{"compound": "Ge3SSe2", "space_group": "C2/c", "method": "DFT-r2SCAN", "lowest optical phonon at the zone centre (negative if imaginary) [cm⁻¹]": -131.9}
{"compound": "ZnAlPO", "space_group": "Pca21", "method": "AK13", "mean electronic relative permittivity": 5.570, "long-wavelength refractive index (mean over directions)": 2.360}
{"compound": "Zn4SeS2Te", "space_group": "Cm", "system": "+3.6% uniaxial strain along [100], other dimensions held", "method": "r2SCAN+D4", "energy relative to the unstrained cell [meV/atom]": 10.01, "uniaxial stress, positive in tension [GPa]": 3.899}
{"compound": "K3Sc3Se2STe3", "space_group": "Cm", "method": "optB88-vdW", "volume [Å³ per atom]": 28.5}
{"compound": "NbCo2", "space_group": "Fd-3m", "measured": "volume = 12.95 Å³/atom (diffraction)", "method": "DFT-HSE06", "volume [Å³ per atom]": 12.3}
{"compound": "Nb4Pt", "space_group": "Fmmm", "method": "DFT-HSE06", "density of states within about 0.4 eV of the Fermi level [states/eV per atom]": 0.843}
{"compound": "Y4S4TeSe", "space_group": "C2/m", "method": "rev-vdW-DF2", "volume [Å³ per atom]": 28.4}
{"compound": "WNbFe", "space_group": "Imma", "method": "DFT-HSE06", "remark": "doubtful; without LO-TO splitting", "highest zone-center phonon [cm⁻¹]": 399}
{"compound": "Ti2TaC2", "space_group": "C2/c", "method": "DFT-r2SCAN", "lattice constant a [Å]": 5.322, "lattice constant b [Å]": 9.255, "lattice constant c [Å]": 5.339, "density [g/cm³]": 8.015, "mean distance to the nearest neighbour [Å]": 2.123, "β of the conventional cell [°]": 108.6}
{"compound": "ZrMo2Se8", "space_group": "C2/m", "method": "r2SCAN+D3(BJ)", "lowest optical phonon at the zone centre (negative if imaginary) [cm⁻¹]": -78.81}
{"compound": "AgIrS2", "space_group": "R3m", "system": "on the lattice of KIrS2", "method": "GW (G0W0@r2SCAN)", "calculated smallest direct gap [eV]": 0.740}
{"compound": "ordered Ba0.5Sr0.5In", "space_group": "P4/mmm", "method": "DFT-PBEsol", "formation energy [eV per atom]": -0.45}